Simulation summary

Measurements on bulk MgF2 (P42/mnm) find a band gap of 12.0 eV. PBE0@PBE gives a (0 0 1)-oriented rutile-type MgF₂ surface (film 10.8 angstroms in thickness) a calculated minimum direct band gap of 8.946 eV. When BP (F-43m) is measured, the smallest direct gap is 4.25 eV (film, photo- and electroreflectance). DFT-HSE06 predicts that a sheet of BP (P63/mmc) (1 layer) has a calculated minimum direct band gap of 1.360 eV. vdW-DF-cx gives the (11-20) surface of CaMgS2 (R-3m) (7.7 Å film) a calculated minimum direct band gap of 2.247 eV. DFT-PBEsol gives In₃ScTe₄ (I-42m) (remark: doubtful: the gap is so narrow that the bands may be crossed or inverted) a calculated minimum direct band gap of 0.082 eV. Experiment gives Cd0.5Zn0.5S0.5Se0.5 (wurtzite, P63mc) a band gap of 2.45 eV (film, 300 K, optical transmission). HSE06@PBE predicts that a (11-20)-oriented ZnCdSSe surface (R3m) (film 8.0 angstroms in thickness) has a calculated minimum direct band gap of 2.701 eV. HSEsol predicts that a sheet of 3R-MoSSe (R3m) (3 layers) has a calculated minimum direct band gap of 1.186 eV. r2SCAN+D4 predicts that a (0 1 0)-oriented Zn₃Hg₂S₄Se surface (Imm2) (film 5.9 angstroms in thickness) has a calculated minimum direct band gap of 1.413 eV. r2SCAN+rVV10 gives MgZnSe2 (R-3m) a calculated minimum direct band gap of 1.187 eV. In experiments on CdI2 (P63mc), the smallest direct gap is 3.8 eV (at an unstated temperature, by optical reflectivity, on a single crystal). HSE06@PBE predicts that a 2D sheet of 4H-CdI₂ (P6₃mc) (N = 2 layers) has a calculated minimum direct band gap of 3.401 eV. As measured, CsH (Fm-3m) has a band gap of 4.4 eV (at zero pressure). DFT-HSE06 gives a (1 1 0)-oriented B2 CsH surface (film 16.3 angstroms in thickness) a calculated minimum direct band gap of 3.483 eV. DFT-r2SCAN gives ordered MoS₁.₅Se₀.₅ (P2/m) a calculated minimum direct band gap of 1.433 eV. Experimentally, bulk HfO2 (monoclinic, P21/c) has a smallest direct gap of 5.61 eV (powder, 300 K, diffuse reflectance). HSE06@PBE gives a sheet of HfO2 (P-3m1) (1 layer) a calculated minimum direct band gap of 6.969 eV. DFT-HSE06 predicts that a slab cut parallel to the (10-10) plane of AlAs (slab thickness of about 14 Å) has a calculated minimum direct band gap of 2.324 eV. In experiments on bulk HfTe5 (Cmcm), the band gap is 0.01 eV (single crystal, 4.2 K, magneto-infrared Landau level spectroscopy). DFT-HSE06 predicts that a sheet of HfTe5 (Cmcm) (2 layers) (remark: doubtful: the step to a band edge, which was taken from another method's bands, may not hold here) has a calculated minimum direct band gap of 0.204 eV. HSE06@PBE predicts that a (11-20)-oriented ordered Cd₀.₅Zn₀.₅Te surface (P3m1) (film 4.5 angstroms in thickness) has a calculated minimum direct band gap of 3.118 eV. Experiment gives bulk InSe (rhombohedral, R3m) a smallest direct gap of 1.35 eV. HSE06@PBE gives a 2D sheet of gamma-InSe (R3m) (N = 2 layers) a calculated minimum direct band gap of 1.681 eV. When bulk InS (β, orthorhombic) is measured, the smallest direct gap is 2.58 eV. HSE06@PBE predicts that a 2D sheet of InS (P6₃/mmc) (N = 3 layers) has a calculated minimum direct band gap of 1.944 eV. HSEsol predicts that ordered SnSe₀.₅S₁.₅ (P-3m1) has a calculated minimum direct band gap of 1.924 eV. HSE06@PBE gives Zn₂CdMgS₄ (P3m1) a calculated minimum direct band gap of 2.756 eV. DFT-PBE predicts that a (11-20)-oriented Mg₂AsI surface (R3m) (film 11.0 angstroms in thickness) has a calculated minimum direct band gap of 1.299 eV. DFT-PBE gives a (1 0 0)-oriented LaSi₂TaO₈ surface (I-4m2) (film 10.3 angstroms in thickness) a calculated minimum direct band gap of 3.163 eV. HSE06@PBE gives GaIn₂P₃ (Imm2) a calculated minimum direct band gap of 1.823 eV. Experimentally, InSb0.5As0.5 (alloy, zinc blende, F-43m) has a band gap of 0.11 eV (film, 5 K, magneto-infrared transmission). DFT-PBE predicts that a (11-20)-oriented CuPt-ordered InSb₀.₅As₀.₅ surface (R3m) (film 6.8 angstroms in thickness) has a calculated minimum direct band gap of 0.542 eV. HSEsol predicts that a (0 1 0)-oriented ordered Sc₀.₇₅Al₀.₂₅N surface (C2/m) (film 4.7 angstroms in thickness) has a calculated minimum direct band gap of 1.281 eV. HSEsol predicts that a (11-20)-oriented ordered AlP₀.₂As₀.₈ surface (R3m) (film 8.0 angstroms in thickness) has a calculated minimum direct band gap of 2.125 eV. HSE06@PBE gives a 2D sheet of ordered WS₁.₅Se₀.₅ (Pm) (N = 3 layers) a calculated minimum direct band gap of 2.044 eV. PBE0@PBE predicts that a 2D sheet of ordered Sn₀.₅Ge₀.₅S (Pmc2₁) (N = 4 layers) has a calculated minimum direct band gap of 1.677 eV. Experiment gives SnO2 (P42/mnm) a band gap of 3.6 eV (n-type). DFT-PBE predicts that a (1 1 0)-oriented SnO₂ surface (I-42d) (film 6.2 angstroms in thickness) has a calculated minimum direct band gap of 1.688 eV. In the lab, Si3N4 (c (cubic), Fd-3m) shows a band gap of 4.8 eV. PBE+D3 predicts that β-Si₃N₄ (P6₃/m) has a calculated minimum direct band gap of 4.439 eV. DFT-PBEsol predicts that the (11-20) surface of SnSi2Ge3 (P3m1) (6.1 Å film, hydrogen-capped) has a calculated minimum direct band gap of 1.387 eV. Measurements on bulk BiSb3Te6 (alloy, R-3m) find a band gap of 0.17 eV (FTIR absorption edge). DFT-HSE06 gives a 2D sheet of BiSb₃Te₆ (Cm) (N = 3 layers) a calculated minimum direct band gap of 0.513 eV. HSE06@PBE gives a (0 1 0)-oriented ordered Sn₀.₅Ge₀.₅O₂ surface (Cmmm) (film 6.6 angstroms in thickness) a calculated minimum direct band gap of 2.890 eV.